Simulation summary

Rb2NpO2Br4 (C2/m) by r2SCAN+U => rubidium 4p occupation number per atom 6.0, occupied Rb 4p band centre relative to the VBM -9.00 eV, neptunium 6d occupation number per atom 1.8, occupied Np 6d band centre relative to the VBM -2.82 eV, neptunium 5f occupation number per atom 3.9, occupied Np 5f band centre relative to the VBM -1.53 eV
ClF2N3Sr6 (P-3m1, #164) by r²SCAN => mh* (ab plane) 6.2 mₑ
NiPd2Cu6 intermetallic (C2/m, #12) by r²SCAN => ρλ along the worst axis 15.8 ×10⁻¹⁶ Ω m²
NaC3H2O3N3·H2O (P-1) by r2SCAN+rVV10 => V/N 9.4 Å3/atom; vs lab value: volume 9.97 Å³/atom (296 K, diffraction)
Mg6PtCu2 intermetallic (Immm, #71) by r²SCAN => heat of formation -0.27 eV per atom
SrPtGe2 (R-3m) by r²SCAN => density of states at the Fermi level 0.30 per eV per atom
C20H16Br2CuN8S2 (P-1) by r2SCAN+rVV10 => unsigned quadrupole coupling constant (QCC) of S 31.6 MHz, highest ν_NQR(S) 17.7 MHz, electric field gradient Vzz at Br 29.4 ×10²¹ V/m², asymmetry parameter η of the Br EFG tensor 0.43, unsigned quadrupole coupling constant (QCC) of Br 219 MHz, highest ν_NQR(Br) 113 MHz
LaAgIn3 (C2/m) by r²SCAN => CIELAB lightness L* 85, CIELAB a* (+ red, − green) 0.00, CIE b* 1, chroma C* 1
Zr2Rh2Ga3 (C2/m) by r²SCAN => abs. cross section per particle volume (small sphere in water, 400–700 nm) 15 μm²/μm³, abs. cross section per particle volume (small sphere in water, 700–1350 nm) 5.2 μm²/μm³
C14H26CuO20S2 (P-1) by r2SCAN+rVV10 => oxygen 2p occupation number per atom 4.9, occupied O 2p band centre relative to the VBM -4.40 eV, sulfur 3p occupation number per atom 1.5, occupied S 3p band centre relative to the VBM -7.28 eV
Cl2HNp (P63/mmc, #194) by r2SCAN+rVV10 => V/N 21.2 Å3/atom
Mn2AuBr8 (C2/m) by r2SCAN+U+rVV10 => magnetization M 0.82 μ_B/atom